Computed values

LDA run on VNiF(11-20) surface in R3m, 3.9 Å thick finished: computed bandgap = 0.00 eV
HSE run on Sc2CS in P3m1 finished: computed bandgap = 2.08 eV
HSE03 run on TiTa2NbO8 in Imm2 finished: computed bandgap = 0.00 eV
GGA-PBE run on BaAgO2, slab cut parallel to the (001) plane, thickness t ≈ 9 Å (ordered-cell indices), K substitution at the outermost Ba sites finished: computed bandgap = 0.00 eV
HSE06@PBE run on AlTaO4(100) surface in C2/m, 5.8 Å thick finished: computed bandgap = 6.31 eV
r²SCAN run on YMnAl in P4/nmm, (100) surface, 6.3 Å film finished: computed bandgap = 0.00 eV
HSE06@PBE run on Hf2SnS6 in C2/m, atomically thin sheet, 2 layers thick finished: computed bandgap = 1.86 eV
r2SCAN+D3(BJ) run on KH in Fm-3m finished: computed bandgap = 3.89 eV
WC run on Cu4Al in R-3m, (0001) surface, 10.4 Å film finished: computed bandgap = 0.00 eV
revPBE run on rutile GeO2(100) surface, 15.6 Å thick finished: computed bandgap = 1.66 eV; vs lab value: bulk GeO2 (rutile, P42/mnm): band gap = 4.68 eV (10 K, optical absorption)
GGA-PBE run on AgBiS2 in R-3m finished: computed bandgap = 1.10 eV; vs lab value: AgBiS2 (alloy, Fm-3m): band gap = 0.79 eV (photothermal deflection spectroscopy)
HSE03 run on Y2ScAlO6 in P-6m2 finished: computed bandgap = 4.60 eV